Formula, Space group, Case, Theory, Remark, Result, measured
HgSnAs2, I-42d, -, r2SCAN meta-GGA, -, volume 29 Å³ per atom, -
barium lanthanum neodymium nitride (Ba2LaNdN2), "P4mm, #99", -, MACE-MPA-0 (machine-learned potential), -, volume 34 Å³ per atom, -
lanthanum aluminum silicide (LaAl2Si2), "P-3m1, #164", -, vdW-DF-cx, -, energy of formation -0.4 eV per atom, -
SrCsH2F, "P4/mmm, #123", 0.5 GPa, r2SCAN meta-GGA, -, calculated band gap 3.1 eV, -
Al5Ga2As2Sb5, "R3m, #160", [0001] axis strained uniaxially by +1.2%, r2SCAN meta-GGA, without LO-TO splitting, top optical phonon 356 cm⁻¹, -
CuAu-ordered Ga2AsSb, P-4m2, -, DFT-LDA, -, volume 25 Å³ per atom, -
Lu2Ac2Te5S, "Cm, #8", -, r2SCAN meta-GGA, -, shortest distance from Te to its first shell of neighbours 2.949 Å; longest distance from Te to its first shell of neighbours 3.598 Å, -
barium calcium telluride (Ba2CaTe3), "P-3m1, #164", -, DFT (PBEsol), -, hole mass (harmonic mean over directions) 0.362 m_e; shear modulus (Hill average) 19.28 GPa; Young's modulus (Hill average) 48.77 GPa; elastic constant C11 57.77 GPa; elastic constant C12 19.02 GPa, -
InSbCl6, "P312, #149", -, rVV10, without LO-TO splitting, top optical phonon 248 cm⁻¹, -
HP-clinoenstatite magnesium metasilicate, -, -, HSE06 hybrid DFT, without LO-TO splitting, top optical phonon 1075 cm⁻¹, "MgSiO3 (R-3): highest zone-centre phonon = 802 cm⁻¹ (powder, 293 K, Raman spectroscopy)"
Sc2Na2S3Te, "C2, #5", with the lattice vectors of Na2Al2S3Te, r2SCAN meta-GGA, -, static permittivity 8, -
Ga4GeSb2Te, "I-42m, #121", -, PET-MAD-S 1.6 (machine-learned potential), without LO-TO splitting, top optical phonon 275 cm⁻¹, -